1. InGaAl2Sb4 (space group Cm): HSE06@PBE calculated direct band gap 1.068 eV
2. CuPt-ordered In2PAs (space group R3m), uniaxial [0001] strain of +1%, laterally clamped: r²SCAN calculated direct band gap 0.392 eV
3. Sn2Pb2P2IBr, 2D slab: HSE06+D3(BJ) calculated direct band gap 1.254 eV
4. Ba2SrTi3O9 (space group P3m1): HSE calculated direct band gap 4.063 eV
5. WMoO6, sheet: HSE calculated direct band gap 1.931 eV
6. Zr2SnPtSe8, 2D slab, εxx = +1.6%, other strain components zero, x ∥ shortest lattice vector: GGA-PBE calculated direct band gap 0.406 eV
7. bismuth selenochloride (space group Pnma), P = 1.5 GPa: optB88-vdW calculated direct band gap 1.771 eV
8. rock-salt SrO (space group Fm-3m): GW (G₀W₀@PBE) calculated direct band gap 5.216 eV; vs experimental value: smallest direct gap 5.79 eV (NaCl structure, 2 K, at X)
9. boron nitride (space group P-6m2), P = 2 GPa: HSE06@PBE calculated direct band gap 5.758 eV; vs experimental value: BN (hexagonal (layered), P63/mmc): smallest direct gap 6.42 eV (film, 300 K, photocurrent excitation spectroscopy)
10. Mo2S3Se (space group P3m1): DFT-LDA calculated direct band gap 1.343 eV
11. MgSb2TiS6 (space group R3): HSE calculated direct band gap 1.432 eV
12. Na2H3CO4F (space group P21/m), biaxially strained by +2% in the (010) plane: GGA-PBEsol calculated direct band gap 5.005 eV